- KLaC2O6 (#8): PBEsol lowest optical phonon frequency at Γ (imaginary shown as negative) 78.16 1/cm
- PtS (P42/mmc), (101) surface, 9.2 Å film: PBE EA 5.13 eV
- Ge5Si9 (#5), neutral Va_Ge (site 2 of 3), 28-atom supercell: r2SCAN calculated energy gap between occupied and unoccupied states 0.000 eV
- In (Fm-3m): PBE electronic DOS in a window of about ±0.4 eV centered on the Fermi energy 0.479 states/eV per atom
- ordered GaP0.2As0.8 (#8), neutral P_As (site 2 of 4), 30-atom supercell: r2SCAN+rVV10 calculated widest gap in the density of states around EF 1.160 eV, calculated energy gap between occupied and unoccupied states 1.160 eV; vs measured: undoped GaP0.2As0.8 (alloy, F-43m): band gap = 1.62 eV (300 K)
- BiSbSeTe2, neutral Se_Sb in a sheet, 20-atom supercell: PBEsol z_max − z_min of the atomic positions 7.234 Å, avg. 1NN radial relaxation around the defect (+ outward, − inward) 0.113 Å, largest displacement of a host atom 0.396 Å
- marcasite-type osmium diantimonide, Nb_Os, substitution level 1/8: PBEsol substitution energy 0.68 eV
- Au (Im-3m): PBE (remark: doubtful) electronic DOS in a window of about ±0.2 eV centered on the Fermi energy 0.229 states/eV per atom
- InGaAl2Sb4 (Cm): PET-MAD-S 1.6 (machine-learned potential) bulk modulus K 48 GPa
- ordered NiGe0.5Si0.5(100) slab (#4), d_slab = 9.2 Å: LDA (remark: doubtful: it includes the strain energy of another functional's geometry) γ_surf 0.87 J m⁻²
- Hf2ZrSe6 (C2/m), neutral Zr-on-Hf antisite, 27-atom cell, from the pure elements: r2SCAN+D3(BJ) E_f -0.07 eV
- InAlO3 (#161): PBEsol directionally averaged hole effective mass (harmonic mean) 2.707 m_e, VRH shear modulus G 101.8 GPa, E_VRH 257.2 GPa, C11 375.9 GPa, C12 155.3 GPa, C13 92.34 GPa